DFT results

formula	symmetry	system	theory	remark	computed band-gap energy [eV]	expt.
cubic perovskite PbCsCl3	-	+1% uniaxial strain along [110]	GLLB-SC	-	3.56	-
Mg3CaGe8O20	Pm	-	hybrid DFT (HSE06)	-	4.75	-
MgS	F-43m	-	hybrid DFT (HSE06)	-	4.54	-
Zn8S5Se2Te	P3m1	+1.5% biaxial strain in the (0001) plane, other dimensions held	hybrid DFT (HSE06)	-	1.20	-
cubic K2TeBr6	-	-3% uniaxial strain along [001]	evGW@r2SCAN	-	3.66	unstrained K2TeBr6 (P21/c): optical gap 2.17 eV (optical)
Sn2InNi2	P3m1	-	rSCAN	-	0.00	-
HfAg2Cs2S4	C222	on the lattice of Cs2Na2HfS4	hybrid DFT (HSE06)	-	2.71	-
Zr3As	I-4	-	DFT (r2SCAN)	-	0.00	-
RuTaK2O6	Fm-3m	-	DFT (PBEsol)	not the ground state	0.00	-
Nb2AuAl	I4/mmm	-	DFT (PBEsol)	-	0.00	-
Cu2Nb	Fd-3m	-	HSE12	-	0.00	-
AsCl3	R-3	at 2 GPa	r2SCAN+D3(BJ)	-	3.74	-
MoTaSSe3	P-3m1	at 8 GPa	DFT-LDA	-	0.00	-
Ti2GeSiO8	I-4	-	TASK	-	3.24	-
PS3F	Pc	-	HSE06+D3	-	3.39	-
VNbSe5	P4/nmm	-	hybrid DFT (HSE06)	-	0.00	-